Calculations on a neutral N vacancy (site 1 of 3) in Ta2Nb3N5 (space group P-6m2) (40-atom cell) with GGA-PBE yield a near-Fermi-level density of states (DOS, window half-width ≈ 0.4 eV) of 0.206 states/eV per atom.
With PET-MAD-S 1.6 (machine-learned potential), we obtain for In₃N₄Sc (space group No. 221) a volume of 12.3 Å^3/atom.
With rev-vdW-DF2, we obtain for a sheet of α-GeSe (space group Pnma) (1 layer) an EA of 3.55 eV. Experiment gives GeSe (Pnma) an electron affinity of 4.27 eV (ionisation energy less the band gap).
With MACE-MPA-0+D3(BJ) (machine-learned potential), we obtain for Ir substituting for Fe in marcasite-type FeSe2 (space group Pnnm) (1 in 8) an energy of substitution of 0.49 eV.
Calculations on a (001)-oriented Bi₂GaIn surface (space group No. 137) (thickness t = 14.8 Å) with GGA-PBE yield a surface formation energy of 0.18 J m⁻².
Calculations on a neutral Si vacancy in Ge₃Si (space group No. 115) (32-atom supercell, Ge-rich conditions) with r²SCAN (remark: doubtful: it includes the strain energy of another functional's geometry) yield an energy of formation of 3.42 eV.
With r²SCAN, we obtain for a neutral Pb vacancy (site 2 of 3) in Pb5S3Se2 (space group C2/m) (30-atom cell) an average nearest-neighbor outward relaxation at the defect site of 0.106 Å and a greatest distance moved by any host atom of 0.174 Å.
Calculations on Al₂As₃In₃P₂ (space group No. 8) with r²SCAN yield a computed bandgap of 1.02 eV.
Calculations on a (010)-oriented NbO₄W surface (space group No. 65) (thickness t = 3.6 Å) with GGA-PBE yield a near-Fermi-level density of states (DOS, window half-width ≈ 0.2 eV) of 0.551 states/eV per atom.
With HSEsol, we obtain for a neutral S vacancy (site 1 of 5) in Mo₄S₅Se₃ (space group No. 156) (36-atom simulation cell) a computed largest spacing between adjacent energy levels near the Fermi level of 0.216 eV and a computed HOMO-LUMO gap of 0.216 eV.
With GGA-PBE, we obtain for a sheet of Ga2TeSe (remark: doubtful) an EA of 3.98 eV.
With HSE06@PBE, we obtain for a sheet of Ge2SSe (space group P21/m) (2 layers) an EA of 3.28 eV.